Calculations on hafnium substituting for titanium in Ni3Ti2Si4 (space group #14) (1 in 8) with DFT-LDA yield a mean density of states in a window of roughly ±0.4 eV centred on E_F of 0.465 states/eV per atom.

With GGA-PBEsol, we obtain for Ir substituting for Ru in SrRu2P2 (space group I4/mmm) (1 in 10) a mean density of states in a window of roughly ±0.4 eV centred on E_F of 0.339 states/eV per atom.

Calculations on a neutral Pt vacancy in BaPtZn (space group P63/mmc) (24-atom cell) with OFR2 yield a mean density of states in a window of roughly ±0.4 eV centred on E_F of 0.467 states/eV per atom.

Calculations on the (101) surface of IrPtSn4 (space group P4/mmm) (14.8 Å film) with GGA-PBEsol yield a theoretical E_gap of 0.00 eV.

With r2SCAN meta-GGA, we obtain for the (010) surface plane of NiCo8Fe2Mn (space group #35) (15.7 Å film) a net spin moment of 2.01 μ_B/atom.

With r2SCAN meta-GGA, we obtain for nickel substituting for cobalt in Sn4AuCo2 (space group #166) (1 in 8) a mean density of states in a window of roughly ±0.4 eV centred on E_F of 0.507 states/eV per atom.

With PBEsol+SOC, we obtain for the (010) surface plane of Co5V (space group #65) (10.5 Å film) (remark: doubtful) a mean density of states in a window of roughly ±0.2 eV centred on E_F of 1.246 states/eV per atom, a largest single-site spin moment (m_max) of 1.212 Bohr magnetons and a largest absolute orbital contribution to an atom's magnetic moment of 0.078 Bohr magnetons.

With r2SCAN meta-GGA, we obtain for a neutral oxygen vacancy (4-fold site) in AmRbCO5 (space group #194) (48-atom cell) (remark: doubtful) a mean density of states in a window of roughly ±0.4 eV centred on E_F of 0.359 states/eV per atom and a spin polarisation near the Fermi level of 100 %.

Calculations on AlGaIr4Fe2 (space group #123) with GGA-PBEsol yield a mean density of states in a window of roughly ±0.4 eV centred on E_F of 0.774 states/eV per atom, a spin polarisation near the Fermi level of -64.34 % and a largest single-site spin moment (m_max) of 3.147 Bohr magnetons.

Calculations on a sheet of PtHf2S3Se3 (space group #8) (1 layer) with r2SCAN+D3(BJ) (remark: doubtful) yield an electron effective mass of 1.00 m₀.

Calculations on the (11-20) surface of Mo2AlC (space group R3m) (6.0 Å film) with GGA-PBEsol yield a theoretical E_gap of 0.00 eV.

Calculations on the (100) surface plane of Ga2PdPtLa (space group #129) (8.6 Å film) with HSE12s yield a theoretical E_gap of 0.00 eV.

With r2SCAN meta-GGA, we obtain for CaPbF6 (calcium hexafluoroplumbate(IV)) (space group #225) a lattice parameter along the a axis of 8.622 Å. As measured, it has a = 8.476 Å (diffraction).

Calculations on a (110) film of TiPt (about 8 Å thick, with Au for the outermost Pt) with HISS yield a theoretical E_gap of 0.00 eV.

With DFT-LDA, we obtain for the (010) surface plane of Ge2STe (space group #11) (6.0 Å film) (remark: doubtful: it includes the strain energy of another functional's geometry) a surface formation energy of 0.44 J/m².

Calculations on a neutral Ag-on-Zr antisite in CsRbAg2ZrTe4 (space group P2) (36-atom cell) with HSE06 hybrid DFT yield a theoretical largest spacing between adjacent energy levels near the Fermi level of 1.680 eV, a theoretical energy separation between the highest filled and lowest empty states of 0.236 eV, a net spin magnetisation per cell of 3 Bohr magnetons and a largest single-site spin moment (m_max) of 0.397 Bohr magnetons.

With rVV10, we obtain for Cl substituting for S in Hf3SSe3Te2 (space group P3m1) (1 in 4) a mean density of states in a window of roughly ±0.4 eV centred on E_F of 0.286 states/eV per atom.

With DFT-LDA, we obtain for barium substituting for rubidium in RbO8 (space group #2) (16.7% Ba) a mean density of states in a window of roughly ±0.4 eV centred on E_F of 0.392 states/eV per atom.

With HSE06 hybrid DFT, we obtain for a neutral tellurium-on-selenium antisite (site 5 of 5) in Cd8S2Se5Te (space group #8) (32-atom cell) a theoretical largest spacing between adjacent energy levels near the Fermi level of 1.222 eV and a theoretical energy separation between the highest filled and lowest empty states of 1.222 eV.

Calculations on the (100) surface plane of ZnNiPtHf (space group #119) (4.0 Å film) with HSEsol yield a mean density of states in a window of roughly ±0.2 eV centred on E_F of 0.349 states/eV per atom.

With GGA-PBEsol, we obtain for OsCrTlO6 (space group #149) an average volume per atom of 14.0 A^3/atom.

With HSE06 hybrid DFT, we obtain for Na2K3RbAs2 (space group #156) an E_form of -0.41 eV atom⁻¹.

Calculations on a neutral sulfur vacancy (site 1 of 3) in Sn3Ba2S8 (space group #12) (26-atom cell) with GGA-PBEsol yield a theoretical largest spacing between adjacent energy levels near the Fermi level of 0.717 eV and a theoretical energy separation between the highest filled and lowest empty states of 0.717 eV.

Calculations on a neutral aluminum-on-gallium antisite in a sheet of AlGaSe3 (30-atom cell) with DFT-LDA (remark: doubtful) yield an IP of 6.32 eV.

With GGA-PBEsol, we obtain for a neutral As vacancy (4-fold site) in Sr2Pd4GeAs3 (space group P-4m2) (30-atom cell, from the pure elements) (remark: doubtful: it relaxed to a cell whose proportions differ from the given one's by over 8%) a defect formation enthalpy ΔH_f of 1.57 eV.

Calculations on the (100) surface plane of CuPt2Y (space group #139) (10.2 Å film) with MS-PBEl yield a work function φ of 3.63 eV.

With PET-OMat-S (machine-learned potential), we obtain for a neutral palladium vacancy (site 2 of 3) in Pd4CaSr2Sb3 (space group #115) (30-atom cell, from the pure elements) a defect formation enthalpy ΔH_f of 1.00 eV.

Calculations on a neutral phosphorus interstitial in GaCa4P (space group #123) (24-atom cell, from the pure elements) with r2SCAN meta-GGA yield a defect formation enthalpy ΔH_f of -1.70 eV.

With r2SCAN meta-GGA, we obtain for BaPdAuGe2 (space group Cmme) a lattice parameter along the a axis of 6.452 Å, a length of lattice vector b of 6.484 Å and a lattice parameter c of 10.43 Å.

Calculations on the (11-20) surface plane of AlInPSb (space group #156) (4.2 Å film) with PBEsol+D3(BJ) yield an electron affinity (EA) of 3.58 eV.

With GGA-PBEsol, we obtain for the (001) surface of BiTeS (space group C2/m) (16.9 Å film) (remark: doubtful: the k-mesh, or the interpolation on it, may be too coarse) a surface formation energy of 0.27 J/m².

Calculations on Ta substituting for Zn in ZnTe (space group P6422) (1 in 12) with GGA-PBEsol (remark: doubtful: the cell isn't fully relaxed) yield a substitution energy of 2.36 eV.